First-principles data

When AlPt₇ [Fm-3m] is calculated with optB86b-vdW, the Hill-averaged shear modulus GH is 69.09 GPa, the aggregate Young's modulus Y (VRH) is 190.0 GPa, the elastic stiffness coefficient c11 is 325.1 GPa, the elastic stiffness coefficient c12 is 216.7 GPa, the elastic stiffness coefficient c44 is 81.26 GPa and the νH is 0.375. When PdNa₂F₆ [P-3m1] is calculated with DD-r2SCANH, the theoretical minimum direct band gap is 6.953 eV. We ran r²SCAN on stannite Cu2CdSnS4 [I-42m] (+2.4% uniaxial strain along [001]) and found that its mean strain normal to the load axis is -0.912 %. When VClBr3 [Pmn21] (at 2 GPa) is calculated with LDA, the magnetic moment per atom is 0.2 Bohr magnetons per atom. When stannite MnCu₂GeSe₄ is calculated with PBEsol, the theoretical energy band gap is 0.0 eV. Experiment gives MnCu2GeSe4 (Pmn21) a band gap of 1.48 eV. When TiAl₄GeO₁₀ [Amm2] is calculated with LDA, the electron effective mass is 3.99 m₀. We ran r²SCAN on B₇NP₆ [R3] and found that its formation energy from the elements is -0.4 eV/atom. We ran PBEsol on LuBa₂O₃Br [P4/nmm] and found that its elastic Debye temperature θD is 276.8 K.